formula & symmetry & case & method & remark & result & experiment \\
\hline
post-perovskite magnesium metagermanate & #63 & uniaxially strained by +2.25% along [010] & DFT (PBEsol) & - & static permittivity 23.3 & unstrained MgGeO3 (Pbca): static permittivity 6.8 (polycrystal, microwave dielectric measurement) \\
CdZnGa$_4$O$_8$ & #160 & - & PET-MAD-S 1.6 (machine-learned potential) & without LO-TO splitting & top optical phonon 768 cm⁻¹ & - \\
MgTlSbCl$_6$ & #149 & - & DFT-LDA & doubtful & mean electron mass 1.19 electron masses & - \\
Rh$_2$CuGe & #123 & - & DFT (r2SCAN) & without LO-TO splitting & top optical phonon 264 cm⁻¹ & - \\